Formula  Space group  Case  lab value  Functional  Remark  Calculated energy gap [eV]
TaW  Cmmm  uniaxially strained by -3% along [010]  -  rSCAN  -  0.00
ordered Ga0.5Al0.5As0.5Sb0.5  R3m  ε_biax = +1% in the (0001) plane  -  HSE06@PBE  -  0.77
SnPtS4  P-3m1  +0.75% biaxial strain in the (0001) plane  -  GW (G0W0 from PBE)  -  1.05
β-SrSi2  I4_1/amd  +1.5% biaxial strain in (001), no Poisson relaxation  unstrained SrSi2 (SrSi2 type, P4332): band gap = 0.04 eV (thermal gap from carrier density at 180-300 K, Hall carrier density)  revTPSS  -  0.00
Sr2ZrPbO6  Amm2  on the lattice of Sr2ZrTiO6  -  PBEsol0  -  3.57
wurtzite AlN  -  -  band gap = 6.2 eV (2H, direct)  HSE06@PBE  -  5.54
Sc4AlN5  R-3m  -3.6% biaxial strain in the (0001) plane  -  PBE  doubtful: the gap is so narrow that the bands may be crossed or inverted  0.04
TiIrSi2  Pmmm  -  -  PBEsol  -  0.00
ordered Si0.5Ge0.5  P3m1  ε_biax = +2.4% in the (0001) plane  Si0.5Ge0.5 (alloy, amorphous): optical gap = 1.43 eV (film, hydrogenated a-Si,Ge:H, about 50 at.% Ge, magnetron sputtered, Tauc plot)  GW (G0W0 from PBE)  doubtful: the step to a band edge, which was taken from another method's bands, may not hold here  0.63
ScGa2AlO6  R3  on the lattice of ScIn2AlO6  -  HSE06  -  4.45
Ti2WAl5  Pmm2  -  -  r2SCAN  -  0.00
NaAsF4  R-3m  -  -  HSE06@PBE  -  5.37
Ti2CrN3  C2/c  -  -  PW91  -  0.00
SiO2  Cc  6 GPa  SiO2 (phase not stated) at ambient pressure: band gap = 9.0 eV (300 K)  HSE06@PBE  -  7.88
Cs2AuAsBr6  Fm-3m  keeping the Cs2AuAsCl6 lattice  -  RPBE  -  0.00
ordered Sn0.25Si0.75O2  P3m1  -  -  SCAN  -  3.88
Sr3O2Se  P-3m1  -  -  LDA (VWN)  -  1.52
Ga3AlN3As  P3m1  -  -  PBE+D3(BJ)  -  0.00
ordered Cd0.5Zn0.5O  P-4m2  +4.5% shear deformation between [110] and [001]  -  HSE06  -  1.47
ordered BaZr0.5Ti0.5O3  P4mm  +2% strain along [100], no Poisson relaxation  unstrained BaZr0.5Ti0.5O3 (alloy, Pm-3m): band gap = 3.3 eV (diffuse reflectance)  GLLB-SC  -  4.80
VGeSi  Fdd2  -  -  r2SCAN  -  0.00
TiSiO4  Cmmm  keeping the GeSiO4 lattice  -  HSE06  -  2.78
ordered Zr0.5Hf0.5O2  P-4m2  keeping the ZrTiO4 lattice  -  GW (G0W0 from PBEsol)  -  5.95
LaBiAl2O6  I-42m  uniaxially strained by -1.5% along [001]  -  HSE06@PBE  -  3.96
ZnCl2  I-42d  -  -  r²SCAN+D3(BJ)  -  4.58
RuSe2  Pnnm  -1.6% uniaxial strain along [010]  unstrained RuSe2 (Pa-3): band gap = 0.9 eV  PBE0  -  2.05
zincblende CdS  -  ε_biax = -1% in the (110) plane  unstrained CdS (sphalerite, F-43m): band gap = 2.4 eV  GW (G0W0 from PBE)  -  1.92
CsCl-type TmZn  -  -  -  PBEsol  -  0.00
wurtzite CdTe  P6_3mc  0.5 GPa  CdTe (P63mc): band gap = 1.47 eV (film, UV-Vis absorption)  PBEsol  -  0.69
Al3PSb2  Imm2  -  -  r²SCAN+D3(BJ)  -  1.11
ferroelectric LiNbO3  R3c  -  band gap = 4.0 eV (trigonal)  HSE06@PBE  -  5.45
HfZrGe2O8  I-4  +3% biaxial strain in the (100) plane, other dimensions held  -  PBE  -  3.52